First-principles data

[PET-OMAD-S (machine-learned potential)] Cu₄SbAs (#99), -1% [100] uniaxial strain: elastic strain energy = 0.483 meV/atom, uniaxial stress (tension positive) = -1.013 GPa
[PBEsol] Mo₃IrCuAl₃ (#156), -1% (0001) biaxial strain: lattice parameter a = 4.202 Å, c-axis lattice parameter = 7.968 Å, calculated density = 8.512 g cm⁻³, average nearest-neighbor distance ⟨dNN⟩ = 2.551 Å, minimum distance from Al to its nearest neighbors = 2.501 Å, longest Al–neighbour distance in the first coordination sphere = 3.120 Å
[PBEsol] MgZnSSe (#160): formation enthalpy = -1.03 eV per atom
[GFN1-xTB (tight binding)] NbS₂ (#194): frequency of the lowest Γ-point optical mode (negative values denote imaginary frequencies) = -30.33 cm⁻¹
[PBEsol] In2GaAlP4 (Cm): directional harmonic mean hole mass ⟨1/mh*⟩⁻¹ = 0.211 m₀
[PBE] Sc3AlN4 (Cmmm): compression modulus = 202 GPa
[EAM (force field)] PdFe (#221) (remark: not the ground state): average volume per atom = 13.1 A^3/atom
[PET-MAD-S 1.6 (machine-learned potential)] wurtzite LiBr (P63mc), -1.5% uniaxial strain along [1-100]: average volume per atom = 24.8 A^3/atom; vs measured: unstrained LiBr (Fm-3m): volume = 20.81 Å³/atom (diffraction)
[HSEsol] InAs (Pa-3): computed band gap = 0.00 eV; vs measured: InAs (F-43m): band gap = 0.36 eV (300 K)
[GFN1-xTB (tight binding)] HfTi₃O₈ (#8), -0.5% (100) biaxial strain: elastic strain energy = 0.302 meV/atom, mean in-plane stress σ∥ (positive = tensile) = -0.870 GPa
[r2SCAN] Sc₄InBN₆ (#156): average volume per atom = 13.4 A^3/atom
[PBE] LaGeAs (I-4m2): average volume per atom = 24.7 A^3/atom